Calculated properties

Crystal	Symmetry	System	Theory	Remark	Result	experimental value
Ca2LaBiO6	C2/m	-	GW (G₀W₀@r2SCAN)	-	computed band-gap energy 3.28 eV	-
PdRh	I41/amd	-	GGA-PBEsol	-	N(E) within ~0.2 eV of E_F 1.703 states/eV per atom; average Fermi velocity 3.061 10⁵ m/s	-
MnTiAs	P-62m	uud spin arrangement	AM05	-	magnetic moment 0.07 μB per atom	-
Al3NiNb2	P63/mmc	under biaxial strain of -1.2% in the (10-10) plane	MACE-MPA-0 (machine-learned potential)	-	E(ε) − E(0) 4.711 meV per atom; half-trace of the in-plane stress tensor (compression negative) -4.270 GPa	-
magnesium orthosilicate	P-3m1	under biaxial strain of -1.6% in the (0001) plane	MS2	-	hole effective mass m_h* harmonically averaged over directions 3.400 m₀; E(ε) − E(0) 4.613 meV per atom; half-trace of the in-plane stress tensor (compression negative) -4.233 GPa	-
pyrite-type palladium diselenide	-	under an applied pressure of 4 GPa	HSE	-	computed band-gap energy 0.00 eV	PdSe2 (layered pentagonal, Pbca) at ambient pressure: band gap 0.5 eV (optical transmission and reflection)
MoIr3	P63/mmc	+3% uniaxial strain along [1-100]	r²SCAN	-	length of lattice vector a 5.628 Å; lattice constant c 4.362 Å; ρ_calc 19.01 g/cm^3; mean NN distance 2.705 Å; shortest center-to-vertex distance in the Ir coordination polyhedron 2.705 Å; first-shell Ir bond distance (max.) 2.818 Å	unstrained MoIr3 (MgCd3 type, P63/mmc): a = 5.487, c = 4.385 Å
Ni2CuSe4	C2/m	-	HSE	-	computed band-gap energy 0.00 eV	-
Pt2La2SiGe3	Amm2	+3% axial strain in the [001] direction	GGA-PBEsol	-	N(E) within ~0.2 eV of E_F 0.367 states/eV per atom; axial stress under uniaxial loading (tensile positive) 2.945 GPa	-
MgCdHg2Te4	R3m	-	PET-MAD-S 1.6+D3(BJ) (machine-learned potential)	without LO-TO splitting	highest optical phonon frequency at Γ 272 1/cm	-
ZnAu5	P-62m	-	r²SCAN	-	N(E) within ~0.2 eV of E_F 0.266 states/eV per atom	-
ZrTe2O6	P-3m1	-	GW (G₀W₀@r2SCAN)	-	computed band-gap energy 5.27 eV	-
MnSrTeO6	P312	-	GGA-PBEsol	-	length of lattice vector a 5.078 Å; lattice constant c 5.386 Å; ρ_calc 5.056 g/cm^3; mean NN distance 1.970 Å	-
tantalum diselenide	R-3m	-	r2SCAN+D3(BJ)	-	length of lattice vector a 3.481 Å; lattice constant c 19.21 Å; ρ_calc 8.370 g/cm^3; mean NN distance 2.592 Å; shortest center-to-vertex distance in the Se coordination polyhedron 2.592 Å; first-shell Se bond distance (max.) 2.592 Å	a = 3.428, c = 19.1 Å (3R, phase reported at Ta excess x 0.03-0.25), density 8.593 g/cm³ (CdCl2 type, powder, X-ray density)
Heusler Co2MnGa	Fm-3m	-	GGA-PBEsol	-	atomic orbital magnetic moment (most magnetic element) 0.017 μB	-
IrCu	Pm-3m	-	r²SCAN	-	volume per atom 12.9 Å3/atom	-
rocksalt niobium carbide	-	[110], [001] shear strain component = +2.25%	vdW-DF2	-	E(ε) − E(0) 2.786 meV per atom; shear stress τ 3.427 GPa	-
PbRbAs	P63mc	-	HSE	-	computed band-gap energy 0.63 eV	-
CdHgZn6Te8	Cm	-	TASK	-	computed lowest direct band-gap energy E_dir 1.750 eV	-
Sb4Te3	R-3m	ε = -4.5% along [11-20], all other strain components zero	r²SCAN	-	E(ε) − E(0) 17.03 meV per atom; axial stress under uniaxial loading (tensile positive) -3.722 GPa	-
Mo4Ti3	I4/mmm	under an applied pressure of 10 GPa	r²SCAN	-	volume per atom 15.2 Å3/atom	-
AgPd3Nb2	P4mm	-	r²SCAN	-	volume per atom 16.2 Å3/atom	-
V2WSe4Te2	P3m1	FM	r2SCAN+D3(BJ)	doubtful: it includes the strain energy of another functional's geometry	heat of formation -0.57 eV/atom	-
GaPd6	R-3	-	GGA-PBEsol	-	N(E) within ~0.2 eV of E_F 0.913 states/eV per atom	-
In3PtPd2Ta3	P-62m	-	HISS	-	volume per atom 17.5 Å3/atom	-
Fe2NbBa3S9	P-3m1	under an applied pressure of 0.5 GPa	GGA-PBEsol	-	volume per atom 20.6 Å3/atom	-
Cr7Ga3	C2/m	-	PBEsol+DMFT	-	largest local d moment surviving at long times in the paramagnet 0.844 μB; maximum equal-time d-shell moment 2.229 μB; quasiparticle mass renormalization 1.610	-
SiSe2	P-3m1	+0.75% biaxial strain in the (0001) plane	rVV10	-	hole effective mass m_h* harmonically averaged over directions 0.395 m₀; E(ε) − E(0) 1.227 meV per atom; half-trace of the in-plane stress tensor (compression negative) 1.202 GPa	-
NbW5Mo	Fmm2	+2.25% biaxial strain in the (001) plane	HSE	-	volume per atom 16.4 Å3/atom	-
Pt2VS6	P-3m1	-	rev-vdW-DF2	-	magnetic moment 0.12 μB per atom	-
copper(I) cyanide	P6mm	under biaxial strain of -1.2% in the (11-20) plane	BLYP	doubtful: it relaxed to a cell whose proportions differ from the given one's by over 8%	electron effective mass 0.45 m₀	-
CuCo5	P2/m	+3% (010) biaxial strain, out-of-plane dimension fixed	MEAM (force field)	-	E(ε) − E(0) 22.64 meV per atom; half-trace of the in-plane stress tensor (compression negative) 8.604 GPa	-